DFT results

| Formula | Space group | Case | Method | Remark | Result | measured |
|---|---|---|---|---|---|---|
| Sb2SiO5 | Cmc2_1 | - | LDA | - | hole mass (harmonic mean over directions) 1.123 m_e | - |
| Pb2CdMgO4 | I4mm | ε_biax = -0.8% in the (001) plane | r²SCAN+rVV10 | - | hole mass (harmonic mean over directions) 1.136 m_e; energy relative to the unstrained cell 1.102 meV/atom; mean in-plane stress, positive in tension -1.265 GPa | - |
| Sb2S3 | - | sheet, -1.5% biaxial strain in its plane | GGA-PBEsol | - | hole mass (harmonic mean over directions) 1.737 m_e; energy relative to the unstrained cell 2.047 meV/atom; mean in-plane stress, positive in tension -0.530 N/m | - |
| Si2CN4 | Aea2 | - | GFN1-xTB (tight binding) | doubtful | hole mass (harmonic mean over directions) 2.668 m_e | - |
| InCs2SbBrCl5 | I4mm | - | PW91 | - | hole mass (harmonic mean over directions) 0.133 m_e | - |
| zinc-blende ZnS | - | ε_biax = -1.2% in the (001) plane | revPBE | - | hole mass (harmonic mean over directions) 0.382 m_e | unstrained ZnS (zincblende, F-43m): hole mass = 0.59 m_e (300 K) |
| YAlO3 (yttrium orthoaluminate) | R-3c | - | LDA | - | hole mass (harmonic mean over directions) 0.944 m_e | - |
| rutile-type calcium bromide | P4_2/mnm | +1% [110] uniaxial strain | GGA-PBE | - | hole mass (harmonic mean over directions) 1.794 m_e; energy relative to the unstrained cell 0.371 meV/atom; uniaxial stress, positive in tension 0.410 GPa | - |
| AlZnScO4 | R3m | - | PW91 | doubtful | hole mass (harmonic mean over directions) 1.957 m_e | - |
| Sr2CP2Cl2 | C2/m | -3% biaxial strain in the (001) plane | GGA-PBE | - | hole mass (harmonic mean over directions) 0.895 m_e; energy relative to the unstrained cell 5.161 meV/atom; mean in-plane stress, positive in tension -0.982 GPa | - |
| alpha-quartz silica | P3_221 | ε_biax = +3.6% in the (0001) plane | GGA-PBE | doubtful | hole mass (harmonic mean over directions) 2.907 m_e | - |
| double perovskite InAgCs2F6 | - | under uniaxial strain of +3% in the [001] direction, other dimensions fixed | GGA-PBE | doubtful | hole mass (harmonic mean over directions) 1.899 m_e | - |
| AlGaN2 | P3m1 | ε_biax = +1.6% in the (0001) plane | r²SCAN | doubtful: two programs disagree under PBEsol | hole mass (harmonic mean over directions) 0.746 m_e | - |
| ZnPb2STe2 | P3m1 | - | GGA-PBEsol | - | hole mass (harmonic mean over directions) 0.503 m_e | - |
| TiHfPb2O6 | Amm2 | - | GGA-PBE | doubtful | hole mass (harmonic mean over directions) 0.593 m_e | - |
| NbTaO5 | P2/m | ε_biax = -2.4% in the (001) plane | GGA-PBEsol | doubtful | hole mass (harmonic mean over directions) 3.980 m_e | - |
| Ga3In2P4As | Imm2 | ε_biax = -0.8% in the (010) plane | revPBE | - | hole mass (harmonic mean over directions) 0.162 m_e | - |
| Ge4SSe3 | Pmc2_1 | - | rev-vdW-DF2 | - | hole mass (harmonic mean over directions) 0.370 m_e | - |
| LiBiBr4 | - | sheet, +0.5% biaxial strain in its plane | LDA | doubtful | hole mass (harmonic mean over directions) 1.255 m_e | - |
| Ti2ZrPb3O9 | Cmmm | - | AM05 | - | hole mass (harmonic mean over directions) 0.468 m_e | - |
| LuAlO3 | P3m1 | - | GGA-PBE | doubtful | hole mass (harmonic mean over directions) 4.620 m_e | - |
| Si2GeO6 | C2 | - | vdW-DF2 | doubtful | hole mass (harmonic mean over directions) 3.323 m_e | - |
| CaMg2Bi2 | P-3m1 | +3% uniaxial strain along [0001], other dimensions held | LDA | - | hole mass (harmonic mean over directions) 0.107 m_e; energy relative to the unstrained cell 5.005 meV/atom; uniaxial stress, positive in tension 1.921 GPa | unstrained CaMg2Bi2 (P-3m1): hole mass = 0.46 m_e (single crystal, density-of-states mass from room-temperature Seebeck and Hall data) |
| anatase (titanium dioxide) | - | ε_biax = +0.5% in the (110) plane | RPBE | doubtful | hole mass (harmonic mean over directions) 1.537 m_e | unstrained TiO2 (anatase, I41/amd): hole mass = 0.8 m_e |